Calculated properties

compound, symmetry, functional, result, measured
CsBr4Cl, P21/m, HSE06, calculated least direct gap 3.20 eV, -
RaBaZnN2, "P4/nmm, #129", HSE06, calculated least direct gap 1.27 eV; calculated band gap with spin-orbit coupling 1.17 eV, -
Sn(SCN)2, "P-1, #2", HSE06, calculated least direct gap 3.24 eV, "optical gap 3.37 eV (powder, diffuse reflectance)"
Ra2IBrF2, "P4mm, #99", HSE06, calculated least direct gap 5.50 eV, -
γ-GaSe, -, HSE06, calculated least direct gap 1.99 eV, band gap 2.0 eV
TlHgBr3, "P4/mmm, #123", HSE06, calculated least direct gap 3.06 eV, -
GeH, "P6_3mc, #186", HSE06, calculated least direct gap 1.78 eV; density 2.95 g/cm³; energy above competing phases 90 meV/atom, -
vacancy-ordered double perovskite Rb2PdBr6, Fm-3m, HSE06, calculated least direct gap 1.28 eV, -
Ge2SiO6, "C2, #5", HSE06, calculated least direct gap 6.15 eV, -
PbTaBrF6, Cm, r2SCAN, calculated least direct gap 3.85 eV, -
Cs2TlBiF6, "Fm-3m, #225", HSE06, calculated least direct gap 4.10 eV; density 5.43 g/cm³; energy above competing phases 16 meV/atom, -
Ga2S3, "C2/c, #15", HSE06, calculated least direct gap 3.25 eV, "Ga2S3 (monoclinic, Cc): band gap 3.05 eV (single crystal, 300 K, thermoreflectance)"
CaGa2S4, Fddd, HSE06, calculated least direct gap 3.97 eV, band gap 4.2 eV (orthorhombic)
NbOBr3, "C2, #5", HSE06, calculated least direct gap 3.06 eV, -
Cs4NaBi2, "R-3m, #166", HSE06, calculated least direct gap 0.29 eV, -
MgSn4O2(BO3)2, "P-4, #81", HSE06, calculated least direct gap 3.20 eV, -
SrTiF6, R-3, r2SCAN, calculated least direct gap 5.23 eV, -
CsNaCdO2, "I-4m2, #119", r2SCAN, calculated least direct gap 1.80 eV, -
ThO(CO3), "Amm2, #38", HSE06, calculated least direct gap 6.61 eV; density 7.29 g/cm³, -
Cs2GeF6, "Fm-3m, #225", HSE06, calculated least direct gap 8.62 eV; density 3.95 g/cm³; energy above competing phases -68 meV/atom, density 4.1 g/cm³ (298 K)
WMoO6, P4mm, HSE06, calculated least direct gap 2.03 eV, -
CsICl2, "R-3m, #166", HSE06, calculated least direct gap 3.50 eV, -
CsNbF6, R-3, r2SCAN, calculated least direct gap 6.24 eV, -
α-BiI, -, HSE06, calculated least direct gap 1.22 eV, "band gap 0.17 eV (roughly, a direct gap, at 80 K, by angle-resolved photoemission, on a single crystal)"